Formula  Symmetry  Theory  Average volume per atom [Å³/atom]  observed
tin antimonide  No. 123  PET-OMAD-S (machine-learned potential)  28  SnSb (Fm-3m): volume 28.79 Å³/atom (diffraction)